{"formula": "BaPbTi2O6", "sg": "I4mm, tetragonal", "xc": "SevenNet-0+D3(BJ) (machine-learned potential)", "energy of formation [eV per atom]": -2.82}
{"formula": "chalcopyrite CdGeAs2", "sg": "I-42d", "case": "(110) surface, 8.4 Å film", "xc": "r2SCAN meta-GGA", "theoretical smallest direct gap [eV]": 0.981, "experimental value": "bulk CdGeAs2 (I-42d): band gap = 0.57 eV"}
{"formula": "TaW(100) surface", "sg": "Cmmm, orthorhombic", "case": "thickness t = 8.1 Å", "xc": "DFT (PBE)", "surface energy [J/m²]": 3.36}
{"formula": "Li2Mg4CoAu(11-20) surface", "sg": "R-3m, rhombohedral", "case": "thickness t = 6.8 Å", "xc": "DFT (PBEsol)", "work function [eV]": 3.81}
{"formula": "Janus SnSSe", "sg": "P3m1, trigonal", "case": "free-standing 2D crystal, layer count 4", "xc": "DFT-LDA", "remark": "doubtful", "electron affinity [eV]": 5.39}
{"formula": "Bi2Sb2Se3TeS2", "sg": "Pm, monoclinic", "case": "free-standing 2D crystal, layer count 2", "xc": "PBE+D3(BJ)", "mean distance to the nearest neighbour [Å]": 2.814, "height between the outermost atoms [Å]": 16.80, "mean spacing of the layers [Å]": 9.576}
{"formula": "Ag2CuSn(010) surface", "sg": "P21/m, monoclinic", "case": "thickness t = 9.1 Å", "xc": "DFT-LDA", "remark": "doubtful: the k-mesh, or the interpolation on it, may be too coarse", "density of states within about 0.2 eV of the Fermi level [states/eV per atom]": 0.289}
{"formula": "CuGaPCl(11-20) surface", "sg": "R3m, rhombohedral", "case": "thickness t = 3.9 Å", "xc": "DFT (PBE)", "ionization potential [eV]": 5.65}
{"formula": "LaIrP(110) surface", "sg": "I41md, tetragonal", "case": "thickness t = 8.7 Å", "xc": "r2SCAN meta-GGA", "surface energy [J/m²]": 1.13}
{"formula": "Ni3Cu3Sn2", "sg": "Pm, monoclinic", "case": "cadmium incorporated on the tin sublattice (CdSn) (site 2 of 2), dopant: Cd, 12.5%", "xc": "WC", "density of states within about 0.4 eV of the Fermi level [states/eV per atom]": 0.543}
{"formula": "Zn5SeTe4", "sg": "I-4, tetragonal", "xc": "DFT (PBEsol)", "volume [Å³ per atom]": 26.7}
{"formula": "CeCo2Si2(100) surface", "sg": "I4/mmm, tetragonal", "case": "thickness t = 3.9 Å", "xc": "DFT (PBE)", "remark": "doubtful: it includes the strain energy of another functional's geometry", "surface energy [J/m²]": 1.86}
{"formula": "Ba2FeTaO6 (barium iron tantalate)", "sg": "P4/mmm, tetragonal", "xc": "WC", "remark": "not the ground state", "density of states within about 0.4 eV of the Fermi level [states/eV per atom]": 0.198, "spin polarisation near the Fermi level [%]": -45.32, "largest spin moment on one atom [μB]": 3.367}
{"formula": "Sn3Ge4Si5", "sg": "P3m1, trigonal", "xc": "DFT (PBEsol)", "lattice constant a [Å]": 4.070, "lattice constant c [Å]": 20.24}
{"formula": "beta-hafnium nitride iodide", "xc": "PBE+D3(BJ)", "volume [Å³ per atom]": 20.2}
{"formula": "B2CTe", "sg": "P3m1", "case": "sheet, 2 layers", "xc": "rev-vdW-DF2", "cleavage energy [J/m²]": 0.65}
{"formula": "Ti2C (dititanium carbide)", "sg": "Fd-3m, cubic", "case": "(001)-oriented surface, thickness t = 6.4 Å", "xc": "DFT (PBEsol)", "surface energy [J/m²]": 2.16}
{"formula": "β-HgS", "sg": "F-43m", "case": "(110) surface, 4.2 Å film", "xc": "DFT (PBEsol)", "electron affinity [eV]": 4.31}
{"formula": "ZrTaNbN3", "sg": "Cm, monoclinic", "xc": "r2SCAN meta-GGA", "density of states within about 0.4 eV of the Fermi level [states/eV per atom]": 0.319}
{"formula": "TaNb2N3", "sg": "Cm, monoclinic", "xc": "DFT (PBEsol)", "volume [Å³ per atom]": 10.6}
{"formula": "CdCl2 (cadmium(II) chloride)", "sg": "R-3m, rhombohedral", "case": "free-standing 2D crystal, layer count 2", "xc": "DFT-LDA", "electron affinity [eV]": 4.03}
{"formula": "Cd2Zn2S3Te(11-20) surface", "sg": "P3m1, trigonal", "case": "thickness t = 10.1 Å", "xc": "r2SCAN meta-GGA", "electron affinity [eV]": 3.72}
{"formula": "TaHf5CN5", "sg": "P3m1", "case": "neutral C interstitial, 36-atom cell", "xc": "r2SCAN meta-GGA", "largest shift of a host atom [Å]": 0.709}
{"formula": "GeSi2C2Sn(11-20) surface", "sg": "P3m1, trigonal", "case": "thickness t = 3.5 Å", "xc": "PBE+D3(BJ)", "remark": "doubtful: it includes the strain energy of another functional's geometry", "surface energy [J/m²]": 0.94}